## RbAgZnS<sub>2</sub> [#15]
DFT (r2SCAN) results
hole effective mass (harmonic mean over directions): 0.441 mₑ

## CGeSi3 [R3m]
DFT (PBEsol) results
N(E) within ~0.2 eV of E<sub>F</sub>: 0.153 states/eV per atom

## Cs<sub>2</sub>H<sub>2</sub>STe [#6]
hybrid DFT (HSE06) results
computed band gap E<sub>g</sub>: 3.6 eV

## HfZr2MoN4 [P3m1]
RPA@r2SCAN results
ΔE<sub>f</sub>: -1.3 eV/atom

## ordered MgSn<sub>0.5</sub>Ge<sub>0.5</sub>O<sub>3</sub> [#146]
DFT (r2SCAN) results
lattice constant a: 5.115 angstrom
length of lattice vector c: 13.85 angstrom
ρ<sub>calc</sub>: 5.333 g/cc
average nearest-neighbor distance ⟨d<sub>NN</sub>⟩: 1.950 angstrom

## ordered Ba<sub>0.75</sub>Sr<sub>0.25</sub>GaSi [#187], uniaxially strained by -1.5% along [0001]
DFT (r2SCAN) results
remark: without LO-TO splitting
highest optical phonon frequency at Γ: 352 cm⁻¹

## MnRhCoSi [F-43m]
r2SCAN+rVV10 results
computed band gap E<sub>g</sub>: 0.0 eV

## TiSnTe<sub>4</sub> [#156]
rVV10 results
atomic volume: 31 Å^3/atom

## CdZnTe2 [Cm]
DFT-LDA results
ΔE<sub>f</sub>: -0.4 eV/atom

## Zr<sub>2</sub>RuIn [#123], lattice parameters set to Zr<sub>2</sub>FeIn values
AM05 results
remark: doubtful: it relaxed to a cell whose proportions differ from the given one's by over 8%
N(E) within ~0.2 eV of E<sub>F</sub>: 0.846 states/eV per atom
⟨v<sub>F</sub>⟩: 2.681 10⁵ m/s

## cubic inverse perovskite Ca<sub>3</sub>GeO, uniaxially strained by +1.5% along [001]
DFT (r2SCAN) results
atomic volume: 21 Å^3/atom
observed: unstrained Ca3GeO (Pm-3m): volume 21.14 Å³/atom (diffraction)

## Ta2MoCo [P4/mmm]
hybrid DFT (HSE06) results
computed band gap E<sub>g</sub>: 0.0 eV

## ZnAlPSe [R3m]
DFT (PBEsol) results
Debye temperature from elastic constants: 369.8 K

## Ta8AlGaGe2 [P422]
hybrid DFT (HSE06) results
K<sub>0</sub>: 211 GPa

## Cu<sub>3</sub>VSe<sub>3</sub>Te [#160]
MS-B86bl results
effective mass of electrons: 1.66 mₑ

## ordered MgSi<sub>0.5</sub>Ge<sub>0.5</sub>Se<sub>3</sub> [#146]
r2SCAN+D3(BJ) results
effective mass of electrons: 0.36 mₑ